Calculated properties

With r2SCAN meta-GGA, we obtain for a sheet of VSe2 an ionization energy of 5.93 eV.
With HISS, we obtain for Br substituting for Se (4-fold site) in W4AlSe8 (F-43m) (1 in 16) (remark: doubtful: the cells may differ in a second way, such as a distortion that only some of them made, so their differences needn't come from the stated change) a density of states within about 0.4 eV of the Fermi level of 0.233 states/eV per atom.
With r2SCAN meta-GGA, we obtain for the BaNiSi (001) surface (Cmce, no. 64) (3.8 Å film) a mean distance to the nearest neighbour of 2.536 Å, a distance between the film's outermost nuclei of 2.622 Å and a shortest distance between two atoms of 2.115 Å.
With AM05, we obtain for a neutral Li interstitial in Lu6RuO12 (R-3) (38-atom cell) a density of states within about 0.4 eV of the Fermi level of 0.254 states/eV per atom, a spin polarisation near the Fermi level of 65.40 %, a net spin moment of the cell of 5.007 μB and a largest spin moment on one atom of 1.689 μB.
With DFT (PBEsol), we obtain for a strontium dopant on a cesium site (Sr_Cs) in Cs₂NaInH₆ (Fm-3m, no. 225) (1 in 8) a calculated widest gap near the Fermi level of 1.028 eV and a calculated gap between filled and empty levels of 0.000 eV.
Calculations on the Hf₂BN (100) surface (Cmcm, no. 63) (8.3 Å film) with HSE06 hybrid DFT (remark: doubtful: it includes the strain energy of another functional's geometry) yield a surface energy of 2.87 J/m2.
Calculations on the Pb₄GeSe₅ (100) surface (I4, no. 79) (9.5 Å film) with HSEsol yield an ionization energy of 4.96 eV.
Calculations on Au substituting for P (site 4 of 4) in beta-ZnP2 (P21/c) (1 in 16) with rVV10 yield a calculated gap between filled and empty levels of 0.000 eV.
Calculations on the BeZn₂STe₂ (10-10) surface (P6₃mc, no. 186) (3.5 Å film) with HSE06 hybrid DFT yield an electron affinity of 2.79 eV.
With SevenNet-0 (machine-learned potential), we obtain for TiSb₄ (Cmmm, no. 65) a shear modulus (Hill average) of 11.57 GPa, a Young's modulus (Hill average) of 32.80 GPa, a highest zone-centre vibration of the computed cell of 159.2 cm⁻¹, a Poisson's ratio (Hill average) of 0.417, a longitudinal speed of sound in a polycrystal of 3.439 km/s and a transverse speed of sound in a polycrystal of 1.294 km/s.
With DFT (PBEsol), we obtain for LiCaSb (Pnma) an onset of strong absorption (10 per μm) of 1.831 eV, a reflectance at 589 nm of 43.22 %, a refractive index at 589 nm of 4.624, an extinction coefficient at 589 nm of 0.970, a refractive index at 193 nm of 0.874 and an extinction coefficient at 193 nm of 1.931.
With TM, we obtain for a zinc dopant on a nickel site (Zn_Ni) in MnNiN₂ (I-42d, no. 122) (1 in 8) a density of states within about 0.4 eV of the Fermi level of 0.690 states/eV per atom.
Calculations on γ-Ag₂WO₄ (Fd-3m, no. 227) with r2SCAN meta-GGA yield a formation energy of -1.39 eV/atom. Experimentally, Ag2WO4 (phase not stated) has a formation enthalpy of -221.2 kcal/mol (298 K).
Calculations on CuInTe₂ (Pmn2₁, no. 31) with SevenNet-0 (machine-learned potential) yield a volume of 31.2 Å³/atom. When CuInTe2 (I-42d) is measured, the volume is 29.33 Å³/atom (diffraction).
With DFT-LDA, we obtain for the ordered Ta₀.₇₅Nb₀.₂₅P (100) surface (Imm2, no. 44) (6.6 Å film) a density of states within about 0.2 eV of the Fermi level of 0.428 states/eV per atom.
With HSE06 hybrid DFT, we obtain for the Zr₃Ti₂TaN₆ (010) surface (C2/m, no. 12) (4.7 Å film) a work function of 2.80 eV.